First-principles data

rock-salt ScS (Fm-3m) by r2SCAN+SOC -> density of states within about 0.4 eV of the Fermi energy 0.532 states/eV per atom
Ba2CaPt7B2 (C2/m), neutral platinum vacancy (12-fold site), 36-site supercell by r2SCAN-L -> density of states within about 0.4 eV of the Fermi energy 0.269 states/eV per atom
LiSrSb (P4/nmm) by DFT-LDA -> volume per atom 26 Å³ per atom [expt.: LiSrSb (Pnma): volume 27.29 Å³/atom (diffraction)]
CoGaGe, (110) slab, thickness ≈ 10 Å, indices referred to the ordered cell, Ni substituted for the outermost Co by GGA-PBEsol -> nearest-neighbor distance averaged over all atoms 2.400 Å, thickness d from the bottommost to the topmost atom 7.927 Å, separation between a replacement atom and the closest atom in the rest of the thin film 2.384 Å
Rb2TiCl4Br2 (I4/mmm), (100) surface, 3.6 Å film by PET-OMat-S (machine-learned potential) -> surface formation energy 0.1 J m⁻²
MgRh4Zn2In (P4/mmm), aluminum dopant on a magnesium site, 1/4 substitution by r2SCAN+SOC -> substitutional energy -1.6 eV
(0 1 0) AuAgSn2 surface (P21/m), t_film = 4.3 Å by PET-OMat-S (machine-learned potential) -> surface formation energy 0.5 J m⁻²
MgCo4Ga3 (R-3m) by PET-OMat-S (machine-learned potential) (remark: without LO-TO splitting) -> top zone-centre optical mode 347 cm⁻¹